hexagonal HfZr₅O₆ in No. 189 by r2SCAN+D3(BJ) → formation energy per atom -2.9 eV/atom
monoclinic AsS₂ in No. 12, -1% axial strain in the [010] direction by HSE06+D3 → maximum distance from S to its first-shell neighbors 2.219 angstrom, mean strain normal to the load axis 0.186 %
tetragonal WPt₄ in No. 87 by vdW-DF-C09 → calculated Eg 0.0 eV
hexagonal Mo₄InAlC₂ in No. 187 by LDA → mean atomic volume 14 Å³ per atom
orthorhombic TiPdGe in No. 62, -1% (100) biaxial strain by PBEsol → mean atomic volume 15 Å³ per atom [measured: unstrained TiPdGe (P-62m): volume = 15.52 Å³/atom (293 K, diffraction)]
trigonal PbAs₂O₆ in No. 162 by HSE06 → mean atomic volume 13 Å³ per atom
tetragonal Ca₇Bi₃O₂ in No. 139, +2.4% (001) biaxial strain by HSEsol → DOS near EF (about ±0.4 eV) 0.337 states/eV per atom, average in-plane stress (tensile positive) 1.532 GPa
cubic NaBa₂O₆Br in No. 225, constrained to the NaBa₂O₆I lattice by PBEsol (remark: doubtful) → static dielectric constant ε0 16
monoclinic H₄MnO₂F₂ in No. 12 by PBEsol+DMFT → calculated Eg 5.6 eV
bromoform (CHBr3) in P63, at 4 GPa by r2SCAN → effective mass of electrons 0.90 m_e
AgF2H in R-3m, at 4 GPa by PBEsol → softest optical mode frequency at q = 0 (negative if unstable) 69.18 cm-1, ε∞ (isotropic average) 3.325, direction-averaged n(0) 1.824
tetragonal Ta₃Ir₄Co in No. 123 by SOGGA → mean atomic volume 15 Å³ per atom
MgAg2TeSe4 in Imma, -0.5% biaxial strain in the (010) plane by r2SCAN → a-axis lattice constant 7.880 angstrom, length of lattice vector b 8.068 angstrom, lattice parameter c 11.21 angstrom, density 6.368 g/cm^3, average nearest-neighbor distance 2.776 angstrom, shortest Se nearest-neighbour distance 2.746 angstrom
rhombohedral Sc₂SbS in No. 166 by HSE06 → Debye temperature from elastic constants 403.0 K
Rb3TaSeTe3 in Cm, Cm order with 47% unlike pairs by HSE06 (remark: doubtful: the cells may differ in a second way, such as a distortion that only some of them made, so their differences needn't come from the stated change) → total-energy difference E − E(ordered R3m) 3.289 meV/atom
monoclinic TiMoPd₄ in No. 12 by r2SCAN → softest optical mode frequency at q = 0 (negative if unstable) 111.0 cm-1
monoclinic BiHfZr₂N₄ in No. 10 by PBEsol → Debye temperature from elastic constants 450.2 K
tetragonal K₆ZnCdH₁₀ in No. 121, (001) in-plane biaxial strain of +2%, no out-of-plane cell relaxation by HSE06@PBE → calculated direct band gap 4.698 eV
tetragonal Hf₄Fe₃Zn in No. 123 by mBEEF → calculated Eg 0.0 eV
SnPb7Se4Te4 in Pm by rev-vdW-DF2 (remark: doubtful) → effective mass of electrons 0.12 m_e
cubic CdPd₂Ag in No. 225 by HSE06 → DOS near EF (about ±0.2 eV) 0.169 states/eV per atom, mean magnitude of the group velocity on the Fermi surface 10.95 10⁵ m/s
monoclinic MnFeCo₃Ni₂Pd in No. 15 by PET-OMat-S (machine-learned potential) → mean atomic volume 12 Å³ per atom
chalcopyrite cadmium germanium phosphide by DD-r2SCANH → calculated Eg 1.6 eV [measured: band gap = 1.72 eV (chalcopyrite, 300 K, direct, undoped)]
cubic perovskite SrFeO3 in Pm-3m, spins parallel by MS-B86bl → mean atomic volume 11 Å³ per atom
trigonal Sr₃MnBi₂O₉ in No. 164 by HSE06 → mean atomic volume 14 Å³ per atom
trigonal PbMn₂F₆ in No. 162, ferromagnetic (0001) sheets with alternating magnetization by HSE06 → total magnetic moment per atom 0.0 μB per atom
monoclinic KHgSe in No. 12 by MACE-MPA-0 (machine-learned potential) → arithmetic mean of the Voigt and Reuss shear moduli 7.91 GPa, Young's modulus E in the Hill approximation 21.27 GPa, isotropic Poisson ratio (VRH) 0.344, polycrystalline P-wave velocity 2.460 km s⁻¹, shear sound speed (polycrystalline) 1.199 km s⁻¹, Debye temperature from elastic constants 126.3 K
NaClF in I4/mmm, -1.6% biaxial strain in the (110) plane by PBEsol → mh* (harmonic average over directions) 1.718 m_e, E_strain 2.019 meV/atom, average in-plane stress (tensile positive) -1.015 GPa
triclinic C₂Cl₁₆Si₆ in No. 2, under 4.5 GPa pressure by PET-MAD-S 1.6+D3(BJ) (machine-learned potential) → softest optical mode frequency at q = 0 (negative if unstable) 45.20 cm-1
delafossite RhPdO₂, -2.4% axial strain in the [0001] direction by PBEsol+DMFT → largest lasting magnetic moment of any d shell in the paramagnetic regime 0.081 μ_B, largest equal-time local magnetic moment of any d shell 1.037 μ_B, quasiparticle mass enhancement 1/Z 1.261
rhombohedral Ge₂STe in No. 160, -1.5% (0001) biaxial strain by PBEsol (remark: without LO-TO splitting) → ω_max(Γ) 216 cm-1
CuAg4Zn4 in I4/mmm, on the lattice of AuAg4Zn4 by PBEsol → bulk modulus 91 GPa